DFT results

When Zr2CSi in Pmn21 is calculated with DFT (PBEsol), the lattice parameter a is 3.220 Å, the unit-cell parameter b is 7.169 Å, the lattice constant c is 5.234 Å, the mass density is 6.117 g/cm3 and the avg. NN distance r_NN is 2.341 Å.

When monoclinic beryllium zinc selenide (BeZn3Se4) in Pm (+2.4% (010) biaxial strain) is calculated with r2SCAN meta-GGA, the lattice parameter a is 6.586 Å, the unit-cell parameter b is 3.842 Å, the lattice constant c is 6.947 Å, the mass density is 4.921 g/cm3, the avg. NN distance r_NN is 2.377 Å and the d_min(Zn–first shell) is 2.436 Å.

When tetragonal yttrium zirconium phosphide (Y2ZrP3) in I4/mmm (+0.5% (001) biaxial strain) is calculated with r2SCAN meta-GGA, the lattice parameter a is 3.940 Å, the lattice constant c is 16.55 Å, the mass density is 4.681 g/cm3, the avg. NN distance r_NN is 2.714 Å, the d_min(Zr–first shell) is 2.674 Å and the longest Zr–X distance (X = first-shell neighbor) is 2.786 Å.

We ran r2SCAN meta-GGA on monoclinic barium calcium niobium oxide (Ba2CaNbO6) in C2/m (uniaxial strain ∥ [100]: -3%) and found that its lattice parameter a is 10.09 Å, its unit-cell parameter b is 6.027 Å, its lattice constant c is 6.010 Å, its mass density is 5.514 g/cm3, its avg. NN distance r_NN is 2.161 Å and its d_min(Nb–first shell) is 1.976 Å.

When Sn2Ge3Se2Te3 in R3m is calculated with r2SCAN meta-GGA, the lattice parameter a is 4.196 Å, the lattice constant c is 55.38 Å, the mass density is 5.877 g/cm3 and the avg. NN distance r_NN is 2.831 Å.

We ran r2SCAN meta-GGA on orthorhombic Hf-Ga compound HfGa3 in Fmmm and found that its lattice parameter a is 5.446 Å, its unit-cell parameter b is 5.464 Å, its lattice constant c is 9.027 Å, its mass density is 9.586 g/cm3, its avg. NN distance r_NN is 2.723 Å and its average bond length from Ga to its 12 closest atoms is 2.888 Å.

When trigonal calcium magnesium phosphide (CaMg2P2) in P-3m1 is calculated with r2SCAN meta-GGA, the lattice parameter a is 4.228 Å, the lattice constant c is 6.952 Å, the mass density is 2.324 g/cm3 and the avg. NN distance r_NN is 2.651 Å.

We ran r2SCAN meta-GGA on tetragonal silver titanium telluride (Ag4TiTe4) in I-42m (-1.5% (110) biaxial strain) and found that its lattice parameter a is 6.455 Å, its lattice constant c is 12.52 Å, its mass density is 6.302 g/cm3, its avg. NN distance r_NN is 2.710 Å, its d_min(Te–first shell) is 2.676 Å and its longest Te–X distance (X = first-shell neighbor) is 2.855 Å.

When antifluorite Na2Te is calculated with DFT (PBEsol), the lattice parameter a is 7.254 Å, the mass density is 3.021 g/cm3, the avg. NN distance r_NN is 3.141 Å and the average bond length from Na to its 4 closest atoms is 3.141 Å. In experiments on Na2Te (Fm-3m), a = 7.33 Å (CaF2 type) and the density is 2.9 g/cm³.

We ran r2SCAN meta-GGA on tetragonal Y-Ru-Al compound Y2RuAl in P4/mmm and found that its lattice parameter a is 3.502 Å, its lattice constant c is 7.079 Å, its mass density is 5.851 g/cm3 and its avg. NN distance r_NN is 3.001 Å.

When rhombohedral CdGa4P4Se in R3m (uniaxial strain ∥ [0001]: +0.5%) is calculated with r2SCAN meta-GGA, the lattice parameter a is 3.902 Å, the lattice constant c is 49.40 Å, the mass density is 4.545 g/cm3, the avg. NN distance r_NN is 2.395 Å, the d_min(P–first shell) is 2.374 Å and the longest P–X distance (X = first-shell neighbor) is 2.500 Å.

When tetragonal Hf-Ru compound Hf4Ru in I4/m (at 6 GPa) is calculated with r2SCAN meta-GGA, the lattice parameter a is 7.695 Å, the lattice constant c is 3.233 Å, the mass density is 14.14 g/cm3, the avg. NN distance r_NN is 2.762 Å and the mean distance d_avg of the 8 nearest atoms from the Ru site is 2.762 Å.

We ran r2SCAN meta-GGA on monoclinic zirconium nitride (Zr3N4) in C2/m (remark: doubtful: two programs disagree under PBEsol) and found that its lattice parameter a is 10.70 Å.

We ran r2SCAN meta-GGA on rhombohedral ordered In0.25Ga0.25Al0.5N in R-3m (+2% (0001) biaxial strain) and found that its lattice parameter a is 3.059 Å, its lattice constant c is 29.48 Å, its mass density is 6.143 g/cm3, its avg. NN distance r_NN is 2.120 Å, its d_min(N–first shell) is 2.081 Å and its longest N–X distance (X = first-shell neighbor) is 2.284 Å.

When rhombohedral ordered PbSnS1.5Se0.5 in R-3m (uniaxial strain ∥ [0001]: -1.5%) is calculated with r2SCAN meta-GGA, the lattice parameter a is 4.226 Å, the lattice constant c is 40.59 Å, the mass density is 6.563 g/cm3, the avg. NN distance r_NN is 2.950 Å, the d_min(Se–first shell) is 2.998 Å and the longest Se–X distance (X = first-shell neighbor) is 2.998 Å.

When orthorhombic Sr-Y-Pt-Zn compound SrYPt2Zn in F222 is calculated with r2SCAN meta-GGA, the lattice parameter a is 6.100 Å, the unit-cell parameter b is 6.104 Å, the lattice constant c is 12.32 Å, the mass density is 9.155 g/cm3, the avg. NN distance r_NN is 2.841 Å and the average bond length from Y to its 8 closest atoms is 2.914 Å.

When AlBP2 in P-4m2 (at 8 GPa) is calculated with r2SCAN meta-GGA, the lattice parameter a is 3.408 Å, the lattice constant c is 5.132 Å, the mass density is 2.778 g/cm3, the avg. NN distance r_NN is 2.075 Å, the d_min(B–first shell) is 2.010 Å and the longest B–X distance (X = first-shell neighbor) is 2.010 Å.

When CsRbCd2P2 in P4mm is calculated with r2SCAN meta-GGA, the lattice parameter a is 4.542 Å, the lattice constant c is 8.441 Å, the mass density is 4.817 g/cm3, the avg. NN distance r_NN is 2.993 Å and the average bond length from Cd to its 4 closest atoms is 2.735 Å.

When rhombohedral hafnium zinc nitride (Hf2ZnN) in R-3m (-1.2% (0001) biaxial strain) is calculated with r2SCAN meta-GGA, the lattice parameter a is 3.176 Å, the lattice constant c is 20.82 Å, the mass density is 11.95 g/cm3, the avg. NN distance r_NN is 2.389 Å, the d_min(N–first shell) is 2.231 Å and the longest N–X distance (X = first-shell neighbor) is 2.231 Å.

When monoclinic BiSeI in P2_1/m is calculated with r2SCAN+D3(BJ), the lattice parameter a is 6.814 Å, the unit-cell parameter b is 4.224 Å, the lattice constant c is 7.525 Å, the mass density is 6.367 g/cm3, the avg. NN distance r_NN is 2.951 Å and the average bond length from I to its 3 closest atoms is 3.269 Å. Experimentally, BiSeI (Pnma) has a density of 7.16 g/cm³ (298 K, X-ray).

We ran r2SCAN meta-GGA on α-YC2 (+1% (001) biaxial strain) and found that its lattice parameter a is 3.713 Å, its lattice constant c is 6.177 Å, its mass density is 4.403 g/cm3, its avg. NN distance r_NN is 1.676 Å, its d_min(C–first shell) is 1.292 Å and its longest C–X distance (X = first-shell neighbor) is 1.292 Å. Experiment gives unstrained YC2 (I4/mmm) a = 3.677, c = 6.188 Å (diffraction) and a density of 4.58 g/cm³ (X-ray density).

When monoclinic zinc tin bismuth arsenide (Zn2Sn2Bi3As) in C2 is calculated with r2SCAN meta-GGA, the lattice parameter a is 14.20 Å, the unit-cell parameter b is 6.367 Å, the lattice constant c is 6.316 Å, the mass density is 6.927 g/cm3, the avg. NN distance r_NN is 2.611 Å and the cell angle beta (conventional cell) is 116.0 degrees.

When tetragonal lanthanum palladium oxide (La2Pd2O5) in P4_2/m is calculated with r2SCAN meta-GGA, the lattice parameter a is 6.710 Å, the lattice constant c is 5.625 Å, the mass density is 7.482 g/cm3, the avg. NN distance r_NN is 2.145 Å and the average bond length from La to its 8 closest atoms is 2.554 Å. As measured, it has a = 6.686, c = 5.616 Å (powder) and a density of 7.555 g/cm³ (powder, X-ray).

When In4Al2P3Sb3 in P3m1 is calculated with r2SCAN meta-GGA, the lattice parameter a is 4.316 Å, the lattice constant c is 21.16 Å, the mass density is 4.725 g/cm3, the avg. NN distance r_NN is 2.574 Å, the d_min(Al–first shell) is 2.364 Å and the longest Al–X distance (X = first-shell neighbor) is 2.670 Å.

We ran r2SCAN meta-GGA on tetragonal Ag2ZnGeTe4 in I-42m and found that its lattice parameter a is 6.149 Å, its lattice constant c is 12.96 Å, its mass density is 5.859 g/cm3 and its avg. NN distance r_NN is 2.674 Å.

We ran HSE06 hybrid DFT on tetragonal InSb2O4Br in P4/mmm and found that its lattice parameter a is 3.725 Å, its lattice constant c is 9.036 Å, its mass density is 6.650 g/cm3 and its avg. NN distance r_NN is 2.317 Å.

When monoclinic lithium tantalum oxide (Li3TaO4) in C2/m (-3% (001) biaxial strain) is calculated with DFT (PBEsol), the lattice parameter a is 9.506 Å, the unit-cell parameter b is 2.943 Å, the lattice constant c is 5.164 Å, the mass density is 6.221 g/cm3, the avg. NN distance r_NN is 1.993 Å and the d_min(Ta–first shell) is 1.948 Å.

We ran HSE06+D3 on 3R-GaSe and found that its lattice parameter a is 3.762 Å, its lattice constant c is 24.52 Å, its mass density is 4.929 g/cm3, its avg. NN distance r_NN is 2.454 Å, its d_min(Ga–first shell) is 2.449 Å and its longest Ga–X distance (X = first-shell neighbor) is 2.459 Å. In experiments on it, a = 3.755, c = 23.92 Å (3-layer polytype). In experiments on GaSe (hexagonal, P63/mmc), the density is 5.03 g/cm³.

When trigonal TiMo3Si2C6 in P3m1 is calculated with r2SCAN meta-GGA, the lattice parameter a is 3.159 Å, the lattice constant c is 16.66 Å, the mass density is 5.353 g/cm3, the avg. NN distance r_NN is 1.953 Å, the d_min(Ti–first shell) is 1.979 Å and the longest Ti–X distance (X = first-shell neighbor) is 2.132 Å.

We ran r2SCAN meta-GGA on monoclinic ordered Zn0.5Cd0.5S0.5Se0.5 in Cm (at 0.5 GPa) and found that its lattice parameter a is 15.08 Å, its unit-cell parameter b is 4.037 Å, its lattice constant c is 7.070 Å, its mass density is 5.037 g/cm3, its avg. NN distance r_NN is 2.417 Å and its d_min(Se–first shell) is 2.453 Å.

When monoclinic Sr2ZnPBi in P2_1/m is calculated with r2SCAN meta-GGA, the lattice parameter a is 7.647 Å, the unit-cell parameter b is 4.500 Å, the lattice constant c is 9.456 Å, the mass density is 5.128 g/cm3, the avg. NN distance r_NN is 2.641 Å and the cell angle beta (conventional cell) is 107.0 degrees.

When triclinic C6H4ClNO2 in P1 (at 1 GPa) is calculated with r2SCAN+D3(BJ), the lattice parameter a is 3.535 Å, the unit-cell parameter b is 6.754 Å, the lattice constant c is 6.861 Å, the mass density is 1.834 g/cm3, the avg. NN distance r_NN is 1.204 Å and the d_min(N–first shell) is 1.328 Å. Measurements on C6H4ClNO2 (P1) find a = 3.678, b = 6.937, c = 7.037 Å (single crystal, 90 K, single-crystal X-ray diffraction, on the paper's own axes).